Simulation summary

Within DFT (PBE), ScHg2SbO6 (Fm-3m) is found to have a calculated band gap of 0.00 eV.

Within LAK, Fe2CuNi (P3m1) is found to have a net moment of 1.58 μB per atom.

Co$_2$Ir (P$\bar{3}$m1) (under biaxial strain of +0.8% in the (0001) plane) was studied in DFT (PBEsol), where its net moment equals 1.06 μB per atom.

BiSb (P63/mmc) was studied in PET-OMAD-S (machine-learned potential), where its energy of formation equals 0.07 eV per atom.

Within SevenNet-0 (machine-learned potential), CO2 (Pna21) is found to have an energy of formation of -0.90 eV per atom.

Within hybrid DFT (HSE06), CuP$_2$BiSe$_6$ (P$\bar{3}$1c) (ε_[11$\bar{2}$0] = +1.5%, uniaxial) is found to have a calculated band gap of 1.52 eV. Measurements on unstrained CuP2BiSe6 (P-31c) find a band gap of 1.2 eV (powder, 295 K, diffuse reflectance).

BaSrRu2O6 (Amm2) (+1% uniaxial strain along [100]) was studied in DFT (PBE), where its volume equals 13.0 Å³ per atom.

AlTaO$_4$ (aluminium tantalate) (P$\bar{4}$m2) was studied in DFT (PBEsol), where its calculated band gap equals 3.01 eV.

InScYN$_3$ (P3m1) was studied in AM05, where its mean electron mass equals 0.45 electron masses.

Within DFT (LDA), Ga$_5$InP$_6$ (Cm) is found to have a mean electron mass of 0.09 electron masses.

VPtTe4 (P2/m) (+1.5% biaxial strain in the (100) plane) was studied in PBE+D3(BJ), where its longest distance from Te to its first shell of neighbours equals 2.744 Å and its strain normal to the (100) plane equals -1.714 %.

GaZnAuAs$_2$ (P2/m) was studied in PET-MAD-S 1.6 (machine-learned potential) (remark: doubtful: it relaxed to a cell whose proportions differ from the given one's by over 8%), where its volume equals 20.3 Å³ per atom.

alpha-Zr (P63/mmc) was studied in DFT (r2SCAN) (remark: without LO-TO splitting), where its top optical phonon equals 144 cm⁻¹.

Zr$_2$LaKO$_6$ (I$\bar{4}$2m) (at a pressure of 1.5 GPa) was studied in DFT (LDA), where its volume equals 13.2 Å³ per atom.

MoW$_2$Si$_6$ (C222) (under biaxial strain of -0.5% in the (001) plane) was studied in DFT (PBE), where its lattice constant a equals 4.593 Å, its lattice constant b equals 7.965 Å, its lattice constant c equals 6.659 Å, its density equals 8.618 g/cm³, its mean distance to the nearest neighbour equals 2.577 Å and its shortest distance from Si to its first shell of neighbours equals 2.571 Å.

ordered KTa$_{0.5}$Nb$_{0.5}$O$_3$ (Pm) was studied in PBE0@PBE, where its calculated smallest direct gap equals 4.735 eV.

Within GFN1-xTB (tight binding), Mo$_2$WS$_4$Se$_2$ (Cm) (ε_[010] = +0.75%, uniaxial) is found to have a hole mass (harmonic mean over directions) of 1.226 m_e.

Within DFT (r2SCAN), Si$_2$C$_3$ (I$\bar{4}$m2) (ε_[001] = -1.2%, uniaxial) is found to have a lattice constant a of 2.981 Å, a lattice constant c of 21.06 Å, a density of 3.273 g/cm³, a mean distance to the nearest neighbour of 1.813 Å, a shortest distance from Si to its first shell of neighbours of 1.848 Å and a longest distance from Si to its first shell of neighbours of 1.853 Å.

Within DFT (PBE), PbZnSSe (Pmm2) is found to have a volume of 29.2 Å³ per atom.

Within DFT (LDA), BiCoS3 (P4mm) (+2% uniaxial strain along [001]) (remark: doubtful) is found to have an energy relative to the unstrained cell of 0.636 meV/atom.

Ta2Si3C3Sn2 (R3m) (on the lattice of Ge2Si3C3Sn2) was studied in rev-vdW-DF2, where its mean distance to the nearest neighbour equals 2.164 Å and its mean distance from the Ta site to its first shell of neighbours equals 2.722 Å.

Within DFT (r2SCAN), CeTh$_2$O$_6$ (Immm) (ε_[001] = -0.8%, uniaxial) (remark: doubtful) is found to have a hole mass (harmonic mean over directions) of 1.287 m_e.

Within DFT (PBEsol), a sheet of Sb2Ge3O9 (+1% uniaxial strain in its plane, at right angles to a shortest lattice vector) is found to have an ionization potential of 6.44 eV.

Within RPBE, Pt2Si (I4/mmm) (+2.4% biaxial strain in the (110) plane) is found to have a density of states within about 0.2 eV of the Fermi level of 0.262 states/eV per atom and a mean Fermi velocity of 10.31 10⁵ m/s.

Within DFT (LDA), Si2GeSn (P-4m2) (-0.5% biaxial strain in the (110) plane) is found to have a volume of 23.4 Å³ per atom.

FeMnPtNi (Pmmm) (+3% biaxial strain in the (001) plane, other dimensions held) was studied in DFT (PBE), where its density of states within about 0.4 eV of the Fermi level equals 0.816 states/eV per atom and its largest spin moment on one atom equals 3.719 μB.

Within MACE-MPA-0 (machine-learned potential), rhombohedral perovskite LAO (remark: without LO-TO splitting) is found to have a top optical phonon of 716 cm⁻¹.

ordered In$_{0.5}$Al$_{0.5}$N (P3m1) (+2% [0001] uniaxial strain, lateral dimensions fixed) was studied in DFT (PBE), where its lowest optical phonon at the zone centre (negative if imaginary) equals 144.2 cm⁻¹.

Within DFT (PBEsol), ordered InP$_{0.5}$As$_{0.5}$ (P$\bar{4}$m2) (at a pressure of 0.5 GPa) is found to have a change in volume of -0.767 %.

GaAl (R-3m) was studied in DFT (r2SCAN), where its calculated band gap equals 0.00 eV.

Within DFT (PBE), ordered Sc$_{0.5}$In$_{0.5}$N (R3m) (remark: doubtful) is found to have a static permittivity of 13.0.

InGa2P3 (I-4m2) (+1.5% biaxial strain in the (110) plane) was studied in GFN1-xTB (tight binding), where its volume equals 23.8 Å³ per atom.